{"formula": "cubic BaTiO3", "sg": "Pm-3m", "xc": "SevenNet-l3i5 (machine-learned potential)", "V/N [Å^3/atom]": 13.1, "experimental value": "volume = 12.89 Å³/atom (diffraction)"}
{"formula": "Si5C3Ge2", "sg": "P3m1", "xc": "PET-MAD-S 1.6 (machine-learned potential)", "V/N [Å^3/atom]": 13.5}
{"formula": "ordered HfW0.5Mo1.5N3", "sg": "P3m1", "case": "P = 4.5 GPa", "xc": "MACE-MPA-0 (machine-learned potential)", "V/N [Å^3/atom]": 10.6}
{"formula": "Pb2SnTiO6", "sg": "P4/mmm", "case": "at 12 GPa", "xc": "GGA-PBEsol", "V/N [Å^3/atom]": 12.0}
{"formula": "As2 Cd1", "sg": "I4_122", "xc": "GGA-PBE", "V/N [Å^3/atom]": 26.6}
{"formula": "Al8 Ir3 Ti1", "sg": "Cmmm", "xc": "MACE-MPA-0 (machine-learned potential)", "V/N [Å^3/atom]": 17.7}
{"formula": "rhombohedral Sb", "sg": "R-3m", "case": "+1.2% [0001] uniaxial strain", "xc": "GGA-PBEsol", "V/N [Å^3/atom]": 30.1, "experimental value": "unstrained Sb (R-3m): volume = 30.20 Å³/atom (diffraction)"}
{"formula": "Zn2SeTe", "sg": "P3m1", "xc": "GGA-PBE", "V/N [Å^3/atom]": 26.4}
{"formula": "MgHgAsBr", "sg": "R3m", "xc": "PET-OMat-S (machine-learned potential)", "V/N [Å^3/atom]": 31.8}
{"formula": "chalcopyrite CdSnSb2", "xc": "r²SCAN", "V/N [Å^3/atom]": 34.8}
{"formula": "Al1 In2 N3", "sg": "Cmc2_1", "case": "-1.6% (100) biaxial strain", "xc": "GGA-PBE", "V/N [Å^3/atom]": 13.7}
{"formula": "F1 P1 Ta1", "sg": "P3m1", "xc": "PBE+D3(BJ)", "V/N [Å^3/atom]": 16.5}
{"formula": "MgCd2ZnTe4", "sg": "Cm", "xc": "GGA-PBEsol", "V/N [Å^3/atom]": 32.1}
{"formula": "ordered Sn0.25Ge0.75", "sg": "P3m1", "xc": "LDA", "V/N [Å^3/atom]": 24.5}
{"formula": "orthorhombic perovskite SrSnO3", "sg": "Pnma", "case": "P = 2.5 GPa", "xc": "GGA-PBEsol", "V/N [Å^3/atom]": 13.1, "experimental value": "SrSnO3 (Pnma) at ambient pressure: volume = 13.13 Å³/atom (diffraction)"}
{"formula": "Sb2AlP3", "sg": "P-3m1", "xc": "PET-OMat-S (machine-learned potential)", "V/N [Å^3/atom]": 20.3}